Calculated properties

Within SevenNet-l3i5 (machine-learned potential), ZrRhGa (space group P-6m2) is found to have an average volume per atom of 17.5 Å³/atom.
Within rVV10, C20H28Cl2O4 (space group P2_1/c, monoclinic) is found to have an average volume per atom of 9.0 Å³/atom.
Within DFT (r2SCAN), ScCa2TaO6 (space group P4/mmm, tetragonal) is found to have a ρ of 5.162 g/cm³, an average nearest-neighbour interatomic distance of 2.107 Å, a cell parameter a of 4.000 Å, a unit-cell parameter c of 8.085 Å and a mean Ca-site bond distance (CN = 12) of 2.854 Å.
ilmenite-type MgSnO3 was studied in WC, where its average volume per atom equals 11.6 Å³/atom.
Ag2BiSbO4 (space group C2, monoclinic) (keeping the K2BiSbO4 lattice) was studied in DFT (r2SCAN), where its calculated energy band gap equals 1.47 eV.
Sr4Pd2Au (space group R3m, rhombohedral) (R3m ordered phase, 50% dissimilar pairs) was studied in DFT (r2SCAN), where its average volume per atom equals 30.3 Å³/atom.
Within DFT (LDA), a nanosheet of VOCl (under an in-plane biaxial strain of +2.4%) is found to have a total magnetic moment per atom of 0.66 μB per atom.
Within HSEsol, Ca5BiPO2 (space group Cm, monoclinic) is found to have a calculated energy band gap of 2.00 eV.
Ag2InAsS4 (space group Ama2, orthorhombic) was studied in PET-MAD-S 1.6 (machine-learned potential), where its highest phonon frequency at q = 0 for the cell used in the calculation equals 357.3 cm^-1.
Within PET-OMat-S (machine-learned potential), ordered In0.75Ga0.25As0.25Sb0.75 (space group R3m, rhombohedral) is found to have an average volume per atom of 33.2 Å³/atom.
Ca2CdPSb (space group Cmc21) (-0.5% uniaxial strain along [100]) was studied in DFT (r2SCAN), where its average volume per atom equals 27.0 Å³/atom.
Within PBEsol+D3(BJ), C12H6S6 (space group C2/c, monoclinic) is found to have a conduction-band effective mass of 3.23 m_e.
Within HSE12, Pb3SnHgSe5 (space group R3m, rhombohedral) is found to have a calculated energy band gap of 0.81 eV.
Ta3Nb2Al6 (space group Cmmm, orthorhombic) was studied in DFT-PBEsol, where its average volume per atom equals 16.3 Å³/atom.
Within DFT-PBEsol, MgPdNiIn (space group F-43m) is found to have an average volume per atom of 15.4 Å³/atom.
Within MACE-MPA-0+D3(BJ) (machine-learned potential), In2Ge2O7 (space group C2/m, monoclinic) (at 9 gigapascals) is found to have a bulk modulus B of 162 GPa.
Within TPSS, Mo3S5Se (space group R3) (remark: doubtful: it includes the strain energy of another functional's geometry) is found to have a ΔEf of -0.63 eV per atom.
MoMnPt4Al2 (space group P4mm) was studied in PET-OMat-S (machine-learned potential), where its second-order elastic constant C44 equals 68.65 GPa, its highest phonon frequency at q = 0 for the cell used in the calculation equals 287.5 cm^-1, its νH equals 0.352, its polycrystalline longitudinal sound velocity equals 4.409 km s⁻¹, its isotropic aggregate VS equals 2.106 km s⁻¹ and its elastic-constant Debye temperature TD equals 286.2 K.
In experiments on unstrained Mn2AlB2 (Cmmm), the ordered moment is 0.71 μB (for Mn, 1.6 K, neutron powder diffraction). Mn2AlB2 MAB phase (space group Cmmm) (-2.4% biaxial strain in the (100) plane) was studied in HISS, where its average DOS within approximately ±0.2 eV of the Fermi level equals 0.178 states/eV per atom, its spin polarisation near the Fermi level equals -15.69 % and its largest single-site spin moment (m_max) equals 0.837 Bohr magnetons.
Within hybrid DFT (HSE06), InRuNi2C (space group P4/mmm, tetragonal) is found to have a ΔEf of -0.11 eV per atom.
VCuCd2 (space group P4/mmm, tetragonal) was studied in DFT-PBEsol, where its ΔEf equals 0.28 eV per atom.
CmO2 (space group Fm-3m, cubic) (-1.5% (111) biaxial strain) was studied in DFT (r2SCAN) (remark: doubtful), where its calculated energy band gap equals 0.00 eV.
Within TASK, In5GaP3Sb3 (space group Pmm2) is found to have a mh* (harmonic average over directions) of 0.108 m_e and a median of the optical transition energies of 4.332 eV.
Within hybrid DFT (HSE06), Nb5WCo4 (space group P4/mmm, tetragonal) is found to have an average volume per atom of 14.4 Å³/atom.